Calculated properties

Task: estimate the PET-OMat-S (machine-learned potential) result for KMgAs in P63mc.
Answer: volume 33.6 Å³ per atom

Task: estimate the PBEsol result for GeSiC in P3m1.
Answer: volume 13.8 Å³ per atom

Q: What does SevenNet-l3i5 (machine-learned potential) give for SnGe2Se3 in P3m1?
A: The volume is 25.3 Å³ per atom.

Q: What does revPBE give for zinc-blende GaP in F-43m?
A: The volume is 21.7 Å³ per atom.
When GaP (F-43m) is measured, the volume is 20.24 Å³/atom (diffraction).

Task: estimate the MACE-MPA-0 (machine-learned potential) result for CsKMnH6 in F-43m.
Answer: volume 17.7 Å³ per atom

Task: estimate the PBEsol result for sulvanite-type Cu3TaS4 in P-43m.
Answer: volume 20.0 Å³ per atom

Task: estimate the PBEsol result for MnW3 in Fm-3m.
Answer: volume 14.5 Å³ per atom

Q: What does PBEsol give for Ag2HgSiTe4 in I-42m?
A: The volume is 30.6 Å³ per atom.

Task: estimate the PBEsol result for copper gallium sulfide in P3m1.
Answer: volume 18.5 Å³ per atom
As measured, CuGaS2 (I-42d) has a volume of 18.72 Å³/atom (diffraction).

Task: estimate the PBEsol result for In2GaAlO6 in R3.
Answer: volume 10.9 Å³ per atom

Task: estimate the SevenNet-l3i5 (machine-learned potential) result for cubic SrSnO3 in Pm-3m.
Answer: volume 13.9 Å³ per atom
As measured, SrSnO3 (Pnma) has a volume of 13.07 Å³/atom (diffraction).

Q: What does PBE give for zincblende aluminum arsenide in F-43m?
A: The volume is 23.5 Å³ per atom.
Measurements on it find a volume of 22.67 Å³/atom (diffraction).